Formula; Space group; Case; Functional; Remark; Result; measured
Ga₃P₂Sb; P3m1, No. 156; -; r2SCAN; -; "elastic stiffness coefficient c44 40.96 GPa; Poisson's ratio (Hill) 0.234; Vickers hardness H_V from an empirical formula 7.040 GPa; longitudinal acoustic velocity (polycrystalline average) 5.323 km/s; aggregate shear-wave velocity V_S 3.136 km/s; Θ_D (elastic) 364.1 K"; -
YLaSiGeO₇; P1, No. 1; (010)-plane biaxial strain: +3.6%; PBEsol; -; "strain energy E_s 18.50 meV/atom; average of the two in-plane principal stresses (tension taken as positive) 5.644 GPa"; -
monoclinic In₂Ge₂O₇; -; [001] axis strained uniaxially by +0.5%; PET-OMat-S (machine-learned potential); -; "strain energy E_s 0.128 meV/atom; uniaxial stress (tension positive) 0.628 GPa"; -
TiTaGeSi₃; C2, No. 5; -; SevenNet-l3i5 (machine-learned potential); -; enthalpy of formation -0.47 eV atom⁻¹; -
In₄Al₄P₄Sb₃As; R3m, No. 160; (0001)-plane biaxial strain: +1%; PBE; -; "a 8.621 Å; lattice parameter c 20.69 Å; density 4.232 g/cm^3; avg. NN distance r_NN 2.501 Å; minimum first-shell distance around Sb 2.652 Å; maximum distance from Sb to its first-shell neighbors 2.830 Å"; -
InGa3O6; Cm; +2.25% uniaxial strain along [010]; SevenNet-0 (machine-learned potential); -; "strain energy E_s 3.601 meV/atom; uniaxial stress (tension positive) 4.274 GPa"; -
Y3Sc2InAs6; P3m1; -; PET-OMAD-S (machine-learned potential); -; compression modulus 79 GPa; -
Mg₈S₄Se₃Te; P3m1, No. 156; (0001)-plane biaxial strain: +2.25%; PBE; -; "directional harmonic mean hole mass ⟨1/m_h*⟩⁻¹ 0.510 m₀; strain energy E_s 6.824 meV/atom; average of the two in-plane principal stresses (tension taken as positive) 1.860 GPa"; -
Pd₄SiGe; P6̄m2, No. 187; under 3 GPa pressure; PBEsol; -; volumetric change -1.552 %; -
ScInN2; P4/mmm; -1.5% uniaxial strain along [001]; PET-OMat-S+D3(BJ) (machine-learned potential); -; lowest optical phonon frequency at Γ (imaginary shown as negative) 159.9 cm⁻¹; -
KO₃Cl; Pnma, No. 62; [001]–[100] shear strain: +4.5%; r2SCAN; -; "avg. NN distance r_NN 1.749 Å; minimum first-shell distance around Cl 1.488 Å; maximum distance from Cl to its first-shell neighbors 1.490 Å"; -
In6P5As; C222; -; LDA; -; effective mass of electrons 0.03 m₀; -
Eu₂STe; P4/mmm, No. 123; -; SevenNet-l3i5 (machine-learned potential); -; mean atomic volume 30.9 A^3/atom; -
ZrTe2; P-3m1; -0.75% biaxial strain in the (0001) plane; LDA; without LO-TO splitting; top zone-centre optical mode 226 cm⁻¹; -
AgIn₅Te₈; C2, No. 5; under 3 GPa pressure; PBEsol; doubtful: the gap is so narrow that the bands may be crossed or inverted; calculated direct band gap 0.085 eV; AgIn5Te8 (alloy, I-42m) at ambient pressure: band gap 0.99 eV (UV-vis absorption)
rock-salt SnTe; Fm3̄m, No. 225; -; PBE+SOC; -; mean atomic volume 33.4 A^3/atom; volume 31.11 Å³/atom (diffraction)
GaAl₂Sb₃; P3m1, No. 156; under 2 GPa pressure; PBEsol; -; calculated direct band gap 0.629 eV; -
TiTaSiGe; Pmmm, No. 47; (001) plane strained biaxially by +2.25%, remaining dimensions unchanged; PBEsol; -; "density of electronic states g(E) within roughly 0.2 eV on either side of the Fermi level 0.501 states/eV per atom; strain energy E_s 14.94 meV/atom; average of the two in-plane principal stresses (tension taken as positive) 6.665 GPa"; -
MgZnO₂; P3m1, No. 156; -; PBEsol; -; "a 3.265 Å; lattice parameter c 5.124 Å; density 4.271 g/cm^3; avg. NN distance r_NN 1.971 Å"; -
fluorite-type RuO₂; -; -; r2SCAN; -; ΔE relative to Pa3̄ 85.27 meV/atom; -
BiNbC2; P3m1; -; r2SCAN+rVV10; -; density of electronic states g(E) within roughly 0.2 eV on either side of the Fermi level 0.405 states/eV per atom; -
CsY₂CAs; P4mm, No. 99; (001)-plane biaxial strain: +0.5%; HSE06@PBE; -; calculated band gap 1.16 eV; -
BiSbTe3; R3m; R3m order with 33% unlike pairs; PET-OMat-S+D3(BJ) (machine-learned potential); -; mean atomic volume 32.9 A^3/atom; -
LiCH3O3; Pna21; at 2 GPa; PBE+D3(BJ); -; calculated direct band gap 5.207 eV; -